| Formula | Space group | System | observed | Method | Result |
|---|---|---|---|---|---|
| NiGa2S4 | - | 2D sheet | - | PBEsol | DOS within ~0.4 eV of EF 0.354 states/eV per atom; electron spin polarization in an energy window around EF -24.50 %; maximum site-projected spin moment 0.946 Bohr magnetons |
| ordered Hf0.5Ti0.5N | Pmmn | - | - | PBEsol | DOS within ~0.4 eV of EF 0.348 states/eV per atom |
| SiH | P-3m1 | - | a = 3.83, c = 5.4 Å (diffraction) | r²SCAN+D3(BJ) | lattice parameter a 3.862 Å; c-axis length 4.933 Å |
| c-BN | - | - | volume 5.91 Å³/atom (diffraction) | PBE | volume 6 Å³/atom |
| ordered Cd0.5Zn0.5SnO3 | R3 | indium substituting for tin (InSn) (site 2 of 2), 1 in every 8 substituted | - | PBE | lattice parameter a 5.489 Å; c-axis length 14.66 Å; mean distance between the dopant and its 6 nearest neighbours 2.202 Å; change in average atomic volume 0.129 % |
| MgIn2Se4 | R-3m | 2D sheet, number of layers: 1 | - | PBE+D3(BJ) | orientationally averaged effective hole mass (harmonic average) 1.004 m0 |
| TiWNi4 | C2/m | (100) facet, 15.4 Å thin film | - | revPBE | work function Φ 4.4 eV |
| Janus SnSSe | P3m1 | - | - | PBE+D3(BJ) | lattice parameter a 3.749 Å; c-axis length 5.894 Å; calculated density 5.318 g cm⁻³; mean NN distance 2.640 Å; mean layer spacing 5.894 Å |